PBEsol predicts that Hf3Zr2N4 (space group C2/m) (+1.2% biaxial strain in the (001) plane) has a mean atomic volume of 13.0 A^3/atom.
PBEsol gives Cd2Mg2CsAs3 (space group #99) a mean atomic volume of 26.6 A^3/atom.
PBEsol gives Hf4C3S (space group #65) a mean atomic volume of 13.3 A^3/atom.
vdW-DF gives Al2Cu2NiPtNb2 (space group #115) a mean atomic volume of 15.0 A^3/atom.
HSE06 gives Ti4CdAu (space group Pmmn) (remark: doubtful: it relaxed to a cell whose proportions differ from the given one's by over 8%) a mean atomic volume of 17.5 A^3/atom.
Experiment gives YTaO4 (P2/c) a volume of 12.22 Å³/atom (diffraction). PET-MAD-S 1.6+D3(BJ) (machine-learned potential) predicts that YTaO4 (space group Cmc21) has a mean atomic volume of 12.9 A^3/atom.
PBEsol gives ScZnGa (space group P-62m) a mean atomic volume of 16.9 A^3/atom.
r2SCAN predicts that Y7Ir2Te2 (space group Imm2) (+0.5% biaxial strain in the (010) plane) has a mean atomic volume of 27.2 A^3/atom.